First-principles data

| Compound | Space group | Case | Method | Mean atomic volume [Å³ per atom] | observed |
|---|---|---|---|---|---|
| ferroelectric lithium niobate | - | ε_biax = -1.5% in the (10-10) plane | GGA-PBEsol | 10.3 | unstrained LiNbO3 (R3c): volume 10.62 Å³/atom (293 K, diffraction) |
| CoVSe4 | No. 65 | - | BLYP | 21.6 | - |